Computed values

Within HISS+SOC, tetragonal ordered Hg₀.₄Zn₀.₆S₀.₈Se₀.₂ (100) [I4̄m2, tetragonal] (7.9 Å film) is found to have an ionization potential of 6.54 eV.
alpha-Na₂UO₄ (100) (14.2 Å film) was studied in DFT (PBEsol), where its ionization potential equals 5.67 eV.
Within DFT (LDA), a Se substitutional on O (site 1 of 3) in a sheet of AsO₂ (1 in 16) (remark: doubtful) is found to have an ionization potential of 7.37 eV.
The (0001) surface of Nb2O3 [R-3] (9.6 Å film) was studied in vdW-DF3-opt2, where its ionization potential equals 5.10 eV.
Within hybrid DFT (HSE06), orthorhombic BaMg₂O₃ (100) [Immm, orthorhombic] (3.5 Å film) is found to have an ionization potential of 5.05 eV.
A sheet of gamma′-GaSe [R-3m] (2 layers) was studied in r²SCAN+D3(BJ), where its ionization potential equals 5.66 eV. Experiment gives GaSe (P-6m2) an ionisation energy of 5.4 eV (ultraviolet photoemission in ultrahigh vacuum).
Within HISS, orthorhombic In₃AsSSe₂ (100) [Pmn2₁, orthorhombic] (8.2 Å film) is found to have an ionization potential of 6.49 eV.
Within r²SCAN+D3(BJ), the (110) surface of CdGeN2 [I-42d] (6.9 Å film) is found to have an ionization potential of 5.68 eV.
monoclinic ordered In₀.₅Ga₁.₅NAs (010) [Cm, monoclinic] (5.4 Å film) was studied in r²SCAN+D3(BJ), where its ionization potential equals 5.11 eV.
Within hybrid DFT (HSE06), monoclinic MgHg₂SeTe₂ (010) [Cm, monoclinic] (6.8 Å film) is found to have an ionization potential of 5.78 eV.
A neutral Ge vacancy (site 2 of 2) in a sheet of GeAs2 (48-atom cell) was studied in DFT (r2SCAN), where its ionization potential equals 5.40 eV.
Within r²SCAN+D3(BJ)-ATM, monoclinic ordered LiBr₀.₅I₀.₅ (010) [Cm, monoclinic] (4.3 Å film) is found to have an ionization potential of 7.22 eV.
A sheet of NbSe2Cl2 [P-1] (1 layer) was studied in HSE06+D3, where its ionization potential equals 5.92 eV.
A two-dimensional structure of rhombohedral Sr₂TeBr₂ [R3̄m, rhombohedral] (1 layer) was studied in rVV10, where its ionization potential equals 5.91 eV.
Within DFT (r2SCAN), tetragonal Cs₂PdI₂Cl₄ (100) [I4/mmm, tetragonal] (8.0 Å film) is found to have an ionization potential of 6.61 eV.
The (100) surface of Li2BaSiTe4 [I-42m] (7.5 Å film) was studied in hybrid DFT (HSE06), where its ionization potential equals 6.13 eV.
Within DFT (PBEsol), rhombohedral ordered Mg₀.₄Cd₀.₆S₀.₆Te₀.₄ (112̄0) [R3m, rhombohedral] (8.5 Å film) is found to have an ionization potential of 5.59 eV.
trigonal ordered Mg₀.₂₅Cd₀.₅Hg₀.₂₅Te (112̄0) [P3m1, trigonal] (6.9 Å film) was studied in DFT (PBEsol), where its ionization potential equals 5.45 eV.
Within GAM, orthorhombic Ga₂AlN₂P (100) [Imm2, orthorhombic] (10.2 Å film) is found to have an ionization potential of 5.39 eV.
NiAs-type BaO (101̄0) [P6₃/mmc, hexagonal] (13.0 Å film) was studied in hybrid DFT (HSE06), where its ionization potential equals 2.41 eV. In the lab, BaO (Fm-3m) shows an ionisation energy of 5 eV (photoemission threshold).
Within HISS, tetragonal ordered Cd₀.₅Hg₀.₅S (100) [P4̄m2, tetragonal] (6.2 Å film) is found to have an ionization potential of 6.54 eV.
PbFCl-type NdSF (100) (3.9 Å film) was studied in DFT (r2SCAN), where its ionization potential equals 6.55 eV.
tetragonal B₃N₂P (100) [I4̄m2, tetragonal] (6.9 Å film) was studied in r²SCAN+D3(BJ)-ATM, where its ionization potential equals 4.57 eV.
Within DFT (PBEsol), orthorhombic SmOF (010) [Pnma, orthorhombic] (3.7 Å film) is found to have an ionization potential of 5.06 eV.